DFT results

HSE06 gives Y2MnFeO6 (P21/c) a calculated smallest direct gap of 2.25 eV.
r²SCAN+rVV10 predicts that LiHfSe2 (P-3m1) has a G of 42 GPa and a Young's modulus (Y) of 103 GPa.
r²SCAN+rVV10 predicts that TiCs6S4 (P6_3mc) has a max. atomic moment of 0.76 μB, a saturation magnetization of 0.00 T and an energy advantage of parallel spin alignment over the best alternative arrangement of -25 meV per magnetic atom.
r2SCAN predicts that CsCl-type ZnMn has a V/N of 14 Å³ per atom. In experiments on it, the volume is 14.47 Å³/atom (diffraction).
DD-RSH-CAM with spin-orbit coupling gives Sr3Al2O6 (I4/mmm) a calculated minimum direct energy gap less the fundamental gap with the dielectric-dependent range-separated hybrid DD-RSH-CAM of 0.29 eV.
r2SCAN predicts that the (11-1) surface plane of Pt2Ca2Ge (C2/c) has a γ_surf of 0.9 J m⁻².
r2SCAN predicts that Al3NiZr2 (R-3m) has a crystallographic density D_x of 5.37 g/cm3, an energy above the lowest-energy combination of other phases of 8 meV/atom, a cohesive energy of 5.10 eV atom⁻¹ and an electronic density of states at the Fermi level N(E_F) of 0.27 per eV per atom.
r²SCAN+rVV10 gives TaInSe2 (P-6m2) a V/N of 23 Å³ per atom.
r2SCAN predicts that V6SiC3 (P2_1/m) has a bulk modulus K of 244 GPa.
phonons at Γ and the response to a field (r²SCAN) predicts that In4Y4O11 (P1) has a static dielectric constant ε_s (AMSET input) of 26.8 and an effective POP energy of 52 meV.
an optimally tuned hybrid (PBE-based, with a spin-orbit correction) predicts that CuLa2RbS4 (Cmcm) has an offset of the lowest direct gap above the band gap, calculated with the optimally tuned hybrid of 0.04 eV.
r²SCAN, from the optical spectrum predicts that CdSbP (P3m1) has a plasma frequency of the conduction electrons of 5.94 eV.